Crystal; Symmetry; System; Functional; Result; observed
Sc₄InGaN₆; C2/m, #12; -; PET-OMat-S (machine-learned potential); "G_Hill 116.5 GPa; E_Hill 289.6 GPa; νH 0.242; longitudinal sound velocity vl (polycrystalline) 7.978 km s⁻¹; transverse elastic wave velocity in the polycrystal 4.653 km s⁻¹; Debye temperature ΘD from the average sound velocity 680.2 K"; -
CsRbCd₂P₂; P4mm, #99; +0.8% equibiaxial strain in (001); r2SCAN+D4+SOC; "total energy per atom referenced to zero strain 0.740 meV atom⁻¹; average in-plane stress (tensile positive) 0.505 GPa"; -
Hf2ZrPd3Zn6; Imm2; -; r²SCAN; "density 10.11 g/cm³; average nearest-neighbor distance 2.730 Å; a-axis lattice constant 4.472 Å; cell parameter along the b axis 13.43 Å; unit cell dimension c 6.346 Å; Hf-site bond length averaged over the 8 nearest neighbours 2.733 Å"; -
TaNi₂Pb; Fm3̄m, #225; -; PBEsol; bulk modulus B0 183 GPa; -
Ge4SSeTe2; R3m; at 3 GPa; SevenNet-l3i5 (machine-learned potential); frequency of the lowest Γ-point optical mode (negative values denote imaginary frequencies) -43.11 cm⁻¹; -
In₂Al₂PAs₃; P3m1, #156; -; PET-MAD-S 1.6 (machine-learned potential); volume 24.9 A^3/atom; -
CaO; P63/mmc; -; rigid-ion Morse (force field); volume 13.7 A^3/atom; CaO (Fm-3m): volume = 13.97 Å³/atom (293 K, diffraction)
GaAlBiSb; Cc; +4.5% shear strain between [001] and [010]; SOGGA; calculated band-gap energy 0.00 eV; -